DFT results

Formula & Symmetry & System & Theory & Remark & Result & measured \\
\hline
SrAg2PbGe & Imm2 & - & PET-OMat-S (machine-learned potential) & - & volume per atom 25 Å3/atom & - \\
barium titanium oxide (BaTiO$_{3}$) & R$\bar{3}$ & - & DFT-HSE06 & - & calculated electronic band gap 5.3 eV & BaTiO3 (tetragonal perovskite): band gap = 3.2 eV (approximate value) \\
Mo$_{3}$TiS$_{5}$Te$_{3}$ & P3m1 & - & rVV10 & - & E$_{f}$ -0.7 eV per atom & - \\
ferric arsenate (FeAsO$_{4}$) & I4$_{1}$md & - & DFT-r2SCAN & doubtful: the cell isn't fully relaxed & volume per atom 10 Å3/atom & FeAsO4 (P21/c): volume = 12.36 Å³/atom (diffraction) \\
Cs3RbPd2Te4 & C2 & - & DFT-HSE06 & - & calculated electronic band gap 1.3 eV & - \\
GaCsPH & P3m1 & - & TASK & - & harmonic mean of the directional hole effective masses 0.923 m_e & - \\
zincblende boron phosphide & - & -3% (110) biaxial strain, out-of-plane dimension fixed & GFN1-xTB (tight binding) & - & calculated electronic band gap 1.8 eV & unstrained BP (adamantine, F-43m): band gap = 2.0 eV (300 K) \\
Al$_{2}$ZnNi$_{5}$ & Cmmm & - & DFT-HSE06 & - & density of states within about 0.2 eV of the Fermi energy 0.186 states/eV per atom & - \\
Co$_{2}$LaMgP$_{2}$ & P$\bar{3}$m1 & - & HSEsol & - & lowest zone-center optical phonon frequency (negative if imaginary) 111.1 1/cm & - \\
hexagonal Sb$_{2}$Te & P$\bar{3}$m1 & +1.6% strain along [1$\bar{1}$00], no Poisson relaxation & rVV10 & - & calculated electronic band gap 0.0 eV & - \\
Sc5AlN6 & Pmmm & - & WC & doubtful: the gap is so narrow that the bands may be crossed or inverted & calculated electronic band gap 0.1 eV & - \\
Zr$_{2}$HfB$_{2}$ & C2/m & - & HSE12s & - & density of states within about 0.4 eV of the Fermi energy 0.431 states/eV per atom & - \\
Ga$_{2}$Pd$_{2}$Sc & P$\bar{3}$m1 & - & SCAN+rVV10 & - & calculated electronic band gap 0.0 eV & - \\
Al$_{2}$Ga$_{3}$N$_{2}$P$_{3}$ & R3m & - & DFT-PBEsol & - & calculated electronic band gap 0.0 eV & - \\
GaAlNP & P3m1 & - & DFT-PBEsol & - & volume per atom 15 Å3/atom & - \\
SrAg2GeSi & I4mm & - & DFT-r2SCAN & - & basal-plane ρ$_{e}$-ph at 300 K 13.78 micro-ohm cm; phonon-limited resistivity along the c axis at 300 K 8.494 micro-ohm cm; λ$_{ep}$ 0.275; mean free path l$_{e}$ of conduction electrons at 300 K 14.14 nm & - \\
Cd₄SSeTe₂ & I4̄2m & - & DFT-PBEsol & - & electron effective mass m* 0.05 m_e & - \\
Au$_{3}$Nb & P4/mmm & - & WC & - & density of states within about 0.2 eV of the Fermi energy 0.570 states/eV per atom; mean carrier speed at the Fermi energy 6.018 10⁵ m/s & - \\
osmium monoboride (OsB) & I4$_{1}$md & - & DFT-PBEsol & - & in-plane ρλ product 9.280 10⁻¹⁶ Ω m²; c-axis resistivity–mean free path product 8.452 10⁻¹⁶ Ω m² & - \\
GaInS$_{2}$ & Pmn2$_{1}$ & -0.8% strain applied along the [010] axis & HSE06+BSE & - & n(589 nm) with excitonic effects 3.258 & - \\
Ca2Si & Fm-3m & - & DFT-HSE06 & - & calculated electronic band gap 1.0 eV & Ca2Si (Pnma): band gap = 0.9 eV (298 K) \\
Ba$_{4}$TeSeH$_{4}$ & Cmmm & - & MS2 & doubtful & harmonic mean of the directional hole effective masses 1.016 m_e & - \\
In₂AlGaSe₄ & P1 & - & DFT-PBEsol & - & lowest zone-center optical phonon frequency (negative if imaginary) 35.38 1/cm & - \\
Ba$_{2}$CN$_{2}$O & R$\bar{3}$m & - & MACE-MPA-0 (machine-learned potential) & without LO-TO splitting & ω$_{max}$(Γ) 2082 1/cm & - \\